- K4PtNiH4 [P4/mmm]: GGA-PBE C44 6.88 GPa
- RuNiGe4 [R-3m]: MACE-MPA-0 (machine-learned potential) C44 26.20 GPa, Poisson's ratio from the Hill-averaged bulk and shear moduli 0.400, longitudinal wave velocity of the polycrystalline aggregate 4.575 km/s, S-wave velocity of the polycrystalline material 1.871 km/s, Debye temperature from elastic wave velocities 247.4 K
- HgZnSeTe [P3m1]: WC (remark: doubtful) C44 11.00 GPa, Poisson's ratio from the Hill-averaged bulk and shear moduli 0.382, longitudinal wave velocity of the polycrystalline aggregate 3.201 km/s, S-wave velocity of the polycrystalline material 1.401 km/s, Debye temperature from elastic wave velocities 153.3 K
- Ba2TaOsO6 [P4/mmm]: MACE-MPA-0 (machine-learned potential) C44 73.41 GPa, Poisson's ratio from the Hill-averaged bulk and shear moduli 0.324, longitudinal wave velocity of the polycrystalline aggregate 5.390 km/s, S-wave velocity of the polycrystalline material 2.753 km/s, Debye temperature from elastic wave velocities 381.7 K
- TiZn2Ge [P4/mmm]: SevenNet-0 (machine-learned potential) C44 3.41 GPa, Poisson's ratio from the Hill-averaged bulk and shear moduli 0.443
- ordered Sc0.6In0.4N [R-3m]: PET-OMAD-S (machine-learned potential) C44 89.72 GPa, Poisson's ratio from the Hill-averaged bulk and shear moduli 0.257, longitudinal wave velocity of the polycrystalline aggregate 7.397 km/s, S-wave velocity of the polycrystalline material 4.233 km/s, Debye temperature from elastic wave velocities 616.7 K
- Sc2RuFeO6 [R3]: PET-OMat-S (machine-learned potential) C44 57.23 GPa, Poisson's ratio from the Hill-averaged bulk and shear moduli 0.355, longitudinal wave velocity of the polycrystalline aggregate 7.098 km/s, S-wave velocity of the polycrystalline material 3.361 km/s, Debye temperature from elastic wave velocities 501.7 K
- VBO3 [R-3c], on the lattice of AlBO3: MACE-MPA-0 (machine-learned potential) C44 92.69 GPa, Poisson's ratio from the Hill-averaged bulk and shear moduli 0.378, longitudinal wave velocity of the polycrystalline aggregate 10.23 km/s, S-wave velocity of the polycrystalline material 4.538 km/s, Debye temperature from elastic wave velocities 754.6 K
- epsilon-TiH2 [I4/mmm]: SevenNet-l3i5 (machine-learned potential) C44 44.63 GPa, Poisson's ratio from the Hill-averaged bulk and shear moduli 0.416, longitudinal wave velocity of the polycrystalline aggregate 7.163 km/s, S-wave velocity of the polycrystalline material 2.713 km/s, Debye temperature from elastic wave velocities 475.1 K
- CoAl2 [P-3m1]: MACE-MPA-0 (machine-learned potential) C44 43.62 GPa, Poisson's ratio from the Hill-averaged bulk and shear moduli 0.313, longitudinal wave velocity of the polycrystalline aggregate 6.170 km/s, S-wave velocity of the polycrystalline material 3.222 km/s, Debye temperature from elastic wave velocities 450.4 K
- hcp Pd [P63/mmc]: PET-OMAD-S (machine-learned potential) C44 28.78 GPa, Poisson's ratio from the Hill-averaged bulk and shear moduli 0.417, longitudinal wave velocity of the polycrystalline aggregate 4.465 km/s, S-wave velocity of the polycrystalline material 1.682 km/s, Debye temperature from elastic wave velocities 232.5 K [measured: Pd (fcc, Fm-3m): Poisson's ratio = 0.39 (298 K, annealed), longitudinal speed of sound = 4540 m/s (293 K), transverse speed of sound = 1900 m/s; Pd (phase not stated): Debye temperature = 275 K (calorimetric, from data near half the Debye temperature)]
- ordered Cd0.625Zn0.375S0.875Se0.125 [P3m1]: PET-OMat-S (machine-learned potential) C44 18.38 GPa, Poisson's ratio from the Hill-averaged bulk and shear moduli 0.334, longitudinal wave velocity of the polycrystalline aggregate 4.272 km/s, S-wave velocity of the polycrystalline material 2.133 km/s, Debye temperature from elastic wave velocities 245.9 K
- IrVO3 [R3c]: SevenNet-0 (machine-learned potential) (remark: not the ground state) C44 62.77 GPa, Poisson's ratio from the Hill-averaged bulk and shear moduli 0.402, longitudinal wave velocity of the polycrystalline aggregate 5.501 km/s, S-wave velocity of the polycrystalline material 2.230 km/s, Debye temperature from elastic wave velocities 340.4 K
- ordered Sn0.5Ge0.5S [P4/mmm]: GGA-PBEsol (remark: doubtful) C44 23.67 GPa, Poisson's ratio from the Hill-averaged bulk and shear moduli 0.251, longitudinal wave velocity of the polycrystalline aggregate 4.855 km/s, S-wave velocity of the polycrystalline material 2.799 km/s, Debye temperature from elastic wave velocities 332.8 K
- ordered Ta0.2Nb0.8N [R-3m]: SevenNet-0 (machine-learned potential) C44 66.84 GPa, Poisson's ratio from the Hill-averaged bulk and shear moduli 0.413, longitudinal wave velocity of the polycrystalline aggregate 5.565 km/s, S-wave velocity of the polycrystalline material 2.141 km/s, Debye temperature from elastic wave velocities 323.6 K
- Mo4CoPtNi2 [P4/mmm]: MACE-MPA-0 (machine-learned potential) C44 132.4 GPa
- CoInSn2 [P-6m2]: MACE-MPA-0 (machine-learned potential) C44 23.84 GPa, Poisson's ratio from the Hill-averaged bulk and shear moduli 0.345, longitudinal wave velocity of the polycrystalline aggregate 3.403 km/s, S-wave velocity of the polycrystalline material 1.657 km/s, Debye temperature from elastic wave velocities 196.7 K
- ordered Ba0.5Sr0.5TaO3 [P4/mmm]: SevenNet-l3i5 (machine-learned potential) C44 45.37 GPa, Poisson's ratio from the Hill-averaged bulk and shear moduli 0.332, longitudinal wave velocity of the polycrystalline aggregate 5.770 km/s, S-wave velocity of the polycrystalline material 2.895 km/s, Debye temperature from elastic wave velocities 403.2 K
- Cd2SeS [P-4m2]: PET-MAD-S 1.6+D3(BJ) (machine-learned potential) C44 21.11 GPa, Poisson's ratio from the Hill-averaged bulk and shear moduli 0.384, longitudinal wave velocity of the polycrystalline aggregate 3.801 km/s, S-wave velocity of the polycrystalline material 1.652 km/s, Debye temperature from elastic wave velocities 186.1 K
- wurtzite InAs [P63mc]: r²SCAN C44 23.13 GPa
- LaFeGe [P-62m]: SevenNet-0 (machine-learned potential) C44 32.87 GPa, Poisson's ratio from the Hill-averaged bulk and shear moduli 0.372, longitudinal wave velocity of the polycrystalline aggregate 3.283 km/s, S-wave velocity of the polycrystalline material 1.481 km/s, Debye temperature from elastic wave velocities 181.0 K
- DyFeCo4 [P-6m2]: PET-OMat-S (machine-learned potential) C44 56.43 GPa, Poisson's ratio from the Hill-averaged bulk and shear moduli 0.307, longitudinal wave velocity of the polycrystalline aggregate 4.831 km/s, S-wave velocity of the polycrystalline material 2.551 km/s, Debye temperature from elastic wave velocities 353.4 K
- RePd9 [P-6m2]: PET-OMat-S (machine-learned potential) C44 32.72 GPa
- MoSb [Pm-3m]: revPBE C44 76.21 GPa, Poisson's ratio from the Hill-averaged bulk and shear moduli 0.284, longitudinal wave velocity of the polycrystalline aggregate 5.182 km/s, S-wave velocity of the polycrystalline material 2.845 km/s, Debye temperature from elastic wave velocities 354.1 K
- La2ScInO6 [P4/mmm]: MACE-MPA-0 (machine-learned potential) C44 55.03 GPa, Poisson's ratio from the Hill-averaged bulk and shear moduli 0.293, longitudinal wave velocity of the polycrystalline aggregate 6.361 km/s, S-wave velocity of the polycrystalline material 3.442 km/s, Debye temperature from elastic wave velocities 474.3 K
- CsLiCoF4 [P4/mmm]: PET-OMat-S (machine-learned potential) (remark: not the ground state) C44 0.77 GPa, Poisson's ratio from the Hill-averaged bulk and shear moduli 0.382
- ordered Mg2Ge0.5Si0.5O4 [I-4]: SevenNet-0 (machine-learned potential) C44 61.72 GPa
- Hg3SSeTe [P3m1], on the lattice of Cd3SSeTe: SevenNet-0 (machine-learned potential) C44 5.68 GPa, Poisson's ratio from the Hill-averaged bulk and shear moduli 0.423, longitudinal wave velocity of the polycrystalline aggregate 2.688 km/s, S-wave velocity of the polycrystalline material 0.982 km/s, Debye temperature from elastic wave velocities 106.0 K
- Co5Cu [P-6m2]: SevenNet-0 (machine-learned potential) C44 29.88 GPa, Poisson's ratio from the Hill-averaged bulk and shear moduli 0.385, longitudinal wave velocity of the polycrystalline aggregate 5.478 km/s, S-wave velocity of the polycrystalline material 2.373 km/s, Debye temperature from elastic wave velocities 358.9 K
- α-Ti [P6_3/mmc]: PET-OMat-S (machine-learned potential) C44 48.58 GPa, Poisson's ratio from the Hill-averaged bulk and shear moduli 0.265, longitudinal wave velocity of the polycrystalline aggregate 6.407 km/s, S-wave velocity of the polycrystalline material 3.625 km/s, Debye temperature from elastic wave velocities 463.9 K [measured: C44 = 46.7 GPa (single crystal, 300 K), Poisson's ratio = 0.31 (polycrystal, 298 K), longitudinal speed of sound = 6100 m/s (298 K), transverse speed of sound = 3.125 km/s (polycrystal, 295 K), Debye temperature = 426 K (hexagonal, approximate)]
- Mo: revPBE C44 103.8 GPa, Poisson's ratio from the Hill-averaged bulk and shear moduli 0.299, longitudinal wave velocity of the polycrystalline aggregate 6.489 km/s, S-wave velocity of the polycrystalline material 3.476 km/s, Debye temperature from elastic wave velocities 458.4 K [measured: C44 = 109 GPa (bcc, single crystal, 300 K), Poisson's ratio = 0.32, longitudinal speed of sound = 6250 m/s (298 K), transverse speed of sound = 3350 m/s (bcc), Debye temperature = 375 K (average value)]
- Hg4ZnTe5 [I-4m2]: Stillinger-Weber (force field) C44 17.51 GPa